crystal; space group; system; method; result; experiment
Al6P2As3Sb; Cm; -; DFT (PBEsol); "density 3.440 g/cm³; mean distance to the nearest neighbour 2.422 Å; lattice constant a 17.47 Å; lattice constant b 4.022 Å; lattice constant c 8.055 Å; β of the conventional cell 103.3 °"; -
Hf3SiO4; Imm2; -; DFT (PBEsol); "density 10.74 g/cm³; mean distance to the nearest neighbour 2.196 Å; lattice constant a 2.919 Å; lattice constant b 12.59 Å; lattice constant c 5.279 Å; mean distance from the Hf site to its first shell of neighbours 2.202 Å"; -
face-centered cubic Au; -; -; DFT (PBE); "density 18.25 g/cm³; mean distance to the nearest neighbour 2.937 Å; lattice constant a 4.154 Å; mean distance from the Au site to its 12 nearest neighbours 2.937 Å"; density = 19.3 g/cm³ (native gold), a = 4.079 Å (fcc, 298 K, X-ray diffraction)
CO2; P3221; -; r2SCAN meta-GGA; "density 3.402 g/cm³; mean distance to the nearest neighbour 1.394 Å; lattice constant a 4.026 Å; lattice constant c 4.592 Å; shortest distance from C to another atom 1.394 Å"; CO2 (solid, Pa-3): density = 1530 kg/m³ (194 K)
MnNi2Si; P4/mmm; -; DFT (PBEsol); "density 7.350 g/cm³; mean distance to the nearest neighbour 2.404 Å"; -
Al2TeSe; P3m1; -; r2SCAN+D3(BJ); "density 3.866 g/cm³; mean distance to the nearest neighbour 2.544 Å; lattice constant a 3.913 Å; lattice constant c 16.88 Å; mean distance from the Al site to its 4 nearest neighbours 2.561 Å"; -
PbHgS2; P-6m2; -; rev-vdW-DF2; "density 6.020 g/cm³; mean distance to the nearest neighbour 2.602 Å; lattice constant a 4.180 Å; lattice constant c 17.20 Å; mean distance from the Hg site to its 3 nearest neighbours 2.464 Å"; -
α-Fe; -; -; DFT (PBE); "density 8.149 g/cm³; mean distance to the nearest neighbour 2.454 Å; lattice constant a 2.834 Å; mean distance from the Fe site to its 8 nearest neighbours 2.454 Å"; density = 7.9 g/cm³ (α bcc), a = 2.866 Å (α)
PdAg; Pm; -; DFT (PBEsol); "density 11.50 g/cm³; mean distance to the nearest neighbour 2.772 Å; lattice constant a 4.842 Å; lattice constant b 2.794 Å; lattice constant c 6.865 Å; β of the conventional cell 90.04 °"; -
Mo3N2; R-3m; -; DFT (PBE); "density 9.214 g/cm³; mean distance to the nearest neighbour 2.156 Å; lattice constant a 2.833 Å; lattice constant c 24.57 Å; mean distance from the Mo site to its first shell of neighbours 2.174 Å"; -
HfSi2N4; R3m; -; DFT (PBEsol); "density 6.813 g/cm³; mean distance to the nearest neighbour 1.864 Å; lattice constant a 5.737 Å; mean distance from the Hf site to its first shell of neighbours 2.080 Å"; -
AgH4BiO4; P2/m; -; PBE+D3(BJ); "density 5.708 g/cm³; mean distance to the nearest neighbour 1.267 Å; lattice constant a 4.586 Å; lattice constant b 3.761 Å; lattice constant c 6.493 Å; β of the conventional cell 91.69 °"; -
Cu2ClF; P4/mmm; -; r2SCAN meta-GGA; "density 5.434 g/cm³; lattice constant a 3.525 Å; lattice constant c 4.466 Å; mean distance from the Cu site to its 6 nearest neighbours 2.406 Å"; -
CsAgO; I4/mmm; started as I-4m2; DFT (PBE); "density 4.991 g/cm³; mean distance to the nearest neighbour 2.393 Å; lattice constant a 10.42 Å; lattice constant c 6.298 Å; shortest distance from Ag to another atom 2.071 Å"; "a = 10.243, c = 6.168 Å (diffraction); CsAgO (KAgO type, I-4): density = 5.26 g/cm³ (X-ray density)"
B19 WIr; Pmma; -; r2SCAN meta-GGA; "density 20.88 g/cm³; mean distance to the nearest neighbour 2.726 Å; lattice constant a 4.462 Å; lattice constant b 2.772 Å; lattice constant c 4.835 Å; mean distance from the Ir site to its 12 nearest neighbours 2.768 Å"; a = 4.452, b = 2.76, c = 4.811 Å (on the paper's own axes)
W2Sn2SSe7; P3m1; -; PBE+D3(BJ); "density 7.554 g/cm³; mean distance to the nearest neighbour 2.622 Å; lattice constant a 3.478 Å; lattice constant c 24.96 Å; mean distance from the Sn site to its 6 nearest neighbours 2.681 Å"; -
LaAl2BO6; R32; -; DFT (PBE); "density 4.820 g/cm³; mean distance to the nearest neighbour 1.715 Å; lattice constant a 5.034 Å; lattice constant c 14.12 Å; mean distance from the Al site to its 3 nearest neighbours 1.814 Å"; -
BiI; F-43m; -; r2SCAN+D3(BJ); "density 5.389 g/cm³; mean distance to the nearest neighbour 3.227 Å; lattice constant a 7.453 Å; shortest distance from Bi to another atom 3.227 Å"; -
B3 AlP; -; -2% biaxial strain in the (001) plane; DFT (PBEsol); "density 2.402 g/cm³; mean distance to the nearest neighbour 2.353 Å; shortest distance from P to its first shell of neighbours 2.353 Å; longest distance from P to its first shell of neighbours 2.353 Å; strain normal to the (001) plane 2.013 %"; unstrained AlP (cubic, F-43m): density = 2.4 g/cm³ (300 K)
TiSiO4; Ima2; -; DFT (PBEsol); "density 1.730 g/cm³; mean distance to the nearest neighbour 1.681 Å; lattice constant a 5.460 Å; lattice constant b 9.637 Å; lattice constant c 10.21 Å; mean distance from the Ti site to its 4 nearest neighbours 1.797 Å"; -
TiTaGe2; P4/mmm; -; DFT (PBE); "density 9.460 g/cm³; mean distance to the nearest neighbour 2.797 Å; lattice constant a 2.952 Å; lattice constant c 7.536 Å; mean distance from the Ge site to its 12 nearest neighbours 2.859 Å"; -
Pb2SbVO6; Pmm2; -; DFT (PBEsol); "density 7.845 g/cm³; mean distance to the nearest neighbour 2.003 Å; lattice constant a 3.983 Å; lattice constant b 7.791 Å; lattice constant c 4.660 Å; mean distance from the Sb site to its 5 nearest neighbours 2.091 Å"; -
HfSi2O6; C222; -; DFT (PBEsol); "density 3.598 g/cm³; mean distance to the nearest neighbour 1.657 Å; lattice constant a 5.188 Å; lattice constant b 9.832 Å; lattice constant c 5.983 Å; mean distance from the Hf site to its 4 nearest neighbours 1.928 Å"; -
ZrTaGe2Si2; C2; -; DFT (PBEsol); "density 8.258 g/cm³; mean distance to the nearest neighbour 2.624 Å; lattice constant a 5.007 Å; lattice constant b 8.588 Å; lattice constant c 5.087 Å; β of the conventional cell 119.5 °"; -